* litidionite (KNaCuSi₄O₁₀), (0 1 0) surface, top layer O, then O: r²SCAN change in distance of the outermost O atoms from the slab midplane on relaxation 0.00 angstrom
* orthorhombic Sr₃Al₂N₄ (0 1 0) (space group Pnna, No. 52), top layer a half-occupied layer of SrAl, then N, from the bulk band edges: r²SCAN valence band maximum below the vacuum level 1.82 eV
* orthorhombic Nd₂NCl₃ (1 1 0) (space group Pbcn, No. 60), top layer a half-occupied layer of Cl, then Cl, from the bulk band edges: HSE06 (remark: 4f levels left out) EA 2.42 eV
* mullite-type Bi₂Al₄O₉, O-site F (FO), Wyckoff site 4g, x = 0.14, y = 0.07, z = 0: r2SCAN with HSE06 band edges (remark: further charges may be stable) unpaired electron count at charge +1 0.00, unpaired electron count at charge 0 1
* tetragonal La₂Zn₂SbAsO₂ (1 0 0) (space group P4mm, No. 99), top layer LaZnSbO, then LaZnAsO, from the bulk band edges: r²SCAN EA 3.26 eV
* Al5C3N (space group P63mc), Al migration by the interstitial mechanism, charge: 3, path: the easiest: r2SCAN on a learned potential's paths activation barrier for hopping 0.76 eV
* α-MgSO₄: r²SCAN average volume per atom 11.0 A^3/atom [experiment: volume = 11.03 Å³/atom (300 K, diffraction)]
* α-quartz SiO₂, As–F defect pair (AsSi–FO): HSE06 association energy for Fermi level at the valence band maximum (> 0 is attractive) -1.06 eV, association energy for Fermi level in the middle of the gap (> 0 is attractive) 3.16 eV, association energy for Fermi level at the conduction band minimum (> 0 is attractive) 0.58 eV